Simulation summary

When CuCl3 (copper chloride) (space group C2/m) (under uniaxial strain of -3.6% in the [001] direction, other dimensions fixed) is calculated with EV93, the net spin moment is 0.0 Bohr magnetons per atom.
When Mn2CoIn intermetallic (space group F-43m) ((111) biaxial strain, ε = -1.5%) is calculated with HSE06 (remark: not the ground state), the net spin moment is 2.6 Bohr magnetons per atom. Experiment gives unstrained Mn2CoIn (F-43m) a saturation moment per atom of 0.475 μB (polycrystal, 5 K, SQUID).
We ran r²SCAN+SOC on pyrochlore Lu2V2O7 (space group Fd-3m) (at 12 GPa) and found that its net spin moment is 0.2 Bohr magnetons per atom. Measurements on Lu2V2O7 (Fd-3m) find a net moment of 0.176 μB/atom (at 5 K, by magnetisation measurements, on a polycrystal).
We ran LDA on Eu2SeTe (space group Pmmn) and found that its net spin moment is 3.5 Bohr magnetons per atom.
We ran AM05 on MnCu2Al Heusler alloy and found that its net spin moment is 0.9 Bohr magnetons per atom. In experiments on it, the saturation moment per atom is 0.9 μB (single crystal, 4 K, vibrating sample magnetometer).
When Mg4IrMn intermetallic (space group I422) is calculated with LAK, the net spin moment is 0.7 Bohr magnetons per atom.
When CaReF6 (calcium rhenium fluoride) (space group R-3) is calculated with DD-RSH-CAM, the net spin moment is 0.4 Bohr magnetons per atom.
We ran r2SCAN on CoNiF2Br2 (space group Pm) and found that its net spin moment is 0.8 Bohr magnetons per atom.
We ran r2SCAN on Fe6SbSi (space group P4/mmm) (remark: doubtful: it relaxed to a cell whose proportions differ from the given one's by over 8%) and found that its net spin moment is 1.8 Bohr magnetons per atom.
We ran HSE06 on Mn2C (manganese carbide) (space group I4/mcm) (remark: doubtful: it relaxed to a cell whose proportions differ from the given one's by over 8%) and found that its net spin moment is 2.3 Bohr magnetons per atom.
When SrCaIr2Fe2Ge4 (space group C222) is calculated with r2SCAN, the net spin moment is 0.5 Bohr magnetons per atom.
When Eu4SSe2Te (space group Cmmm) is calculated with LDA+U, the net spin moment is 3.5 Bohr magnetons per atom.